r2SCANh run on iseite (Mn2Mo3O8) finished: magnetic moment = 0.0 μB/atom
LAK run on L12 Fe3Pt (Pm-3m) finished: volume = 14 Å³/atom [experimental value: volume = 14.49 Å³/atom (diffraction)]
DFT-HSE06 run on chalcopyrite-type ZnGeP2 finished: second-order elastic constant C33 = 133 GPa, second-order elastic constant C44 = 68.8 GPa, second-order elastic constant C66 = 67.0 GPa
DFT-PBE run on β-Na2S2 (P63/mmc) finished: formation energy per atom = -0.8 eV/atom [experimental value: formation enthalpy = -398 kJ/mol (powder, 298.15 K, experimental value quoted from the National Bureau of Standards tables)]
OFR2 run on C15 Laves phase CeIr2 finished: formation energy per atom = -0.8 eV/atom
r2SCANh run on NdScO3 (Pnma) finished: second-order elastic constant C33 = 300 GPa, second-order elastic constant C44 = 92.5 GPa, second-order elastic constant C66 = 110 GPa
AM05 run on cubic antiperovskite MgNi3C finished: spin moment at the Ni site = 0.00 μB
DFT (LDA) run on WOCl4 (I4) finished: cell parameter a = 8.160 Å, c = 3.815 Å [experimental value: a = 8.463, c = 3.989 Å (tetragonal, X-ray powder diffraction)]